First-principles data

In the lab, GaRu (Pm-3m) shows a formation enthalpy of -70.8 kJ/mol (powder, high-temperature direct synthesis calorimetry).
Task: estimate the r2SCAN meta-GGA result for B2 GaRu [Pm-3m].
Answer: formation enthalpy -0.3 eV atom⁻¹

Q: What does DFT-LDA give for LaIr3 [R-3m]?
A: The formation enthalpy is -0.5 eV atom⁻¹.

Q: What does DFT (PBE) give for ErPdSb [F-43m]?
A: The formation enthalpy is -1.1 eV atom⁻¹.

Q: What does DFT (PBEsol) give for half-Heusler SnPtMn?
A: The formation enthalpy is -0.2 eV atom⁻¹.

Experiment gives MnCo2Ge (Fm-3m) a formation enthalpy of -127 kJ/mol (give or take 0.031, at 298 K, by direct synthesis calorimetry).
Task: estimate the B3LYP result for Heusler MnCo$_2$Ge.
Answer: formation enthalpy -0.1 eV atom⁻¹

Experimentally, Li2Te (Fm-3m) has a formation enthalpy of -85 kcal/mol (298 K).
Task: estimate the vdW-DF-cx result for antifluorite Li2Te [Fm-3m].
Answer: formation enthalpy -1.0 eV atom⁻¹

In experiments on CaAl4O7 (C2/c), the formation enthalpy is -3999 kJ/mol (grossite, 298 K).
Task: estimate the PBE0 result for CaAl$_4$O$_7$ (calcium aluminum oxide) [C2/c].
Answer: formation enthalpy -3.2 eV atom⁻¹

In the lab, CePt (Cmcm) shows a formation enthalpy of -207.6 kJ/mol (298 K, high temperature calorimetry).
Task: estimate the r2SCAN+D3 result for CePt intermetallic [Cmcm].
Answer: formation enthalpy -1.1 eV atom⁻¹

When LiClO4 (Pnma) is measured, the formation enthalpy is -381 kJ/mol (298.15 K).
Task: estimate the HSE06+D3 result for LiClO$_4$ [Pnma].
Answer: formation enthalpy -0.6 eV atom⁻¹

Task: estimate the DFT (PBEsol) result for LaSbS$_2$Br$_2$ [P2$_1$/c].
Answer: formation enthalpy -1.3 eV atom⁻¹

Experimentally, Mn2ZnO4 (I41/amd) has a formation enthalpy of -1337 kJ/mol (hetaerolite, 298.15 K).
Q: What does r2SCAN+U give for tetragonal spinel Mn$_2$ZnO$_4$?
A: The formation enthalpy is -2.0 eV atom⁻¹.

Measurements on SrSeO4 (P21/c) find a formation enthalpy of -1143 kJ/mol (298 K).
Q: What does DFT (PBEsol) give for monazite-type SrSeO$_4$?
A: The formation enthalpy is -1.8 eV atom⁻¹.

Q: What does revPBE+D3 give for PbO-type FeTe?
A: The formation enthalpy is -0.1 eV atom⁻¹.

Q: What does vdW-DF3-opt2 give for Pr$_2$Te$_4$O$_{11}$ [C2/c]?
A: The formation enthalpy is -2.0 eV atom⁻¹.

When Ba2SiO4 (Pnma) is measured, the formation enthalpy is -544.8 kcal/mol.
Task: estimate the DFT (PBE) result for orthorhombic Ba$_2$SiO$_4$ [Pnma].
Answer: formation enthalpy -3.0 eV atom⁻¹

Experiment gives V2O5 (Pmmn) a formation enthalpy of -1551 kJ/mol (orthorhombic, 298 K).
Q: What does DFT (PBEsol) give for α-V$_2$O$_5$ [Pmmn]?
A: The formation enthalpy is -2.3 eV atom⁻¹.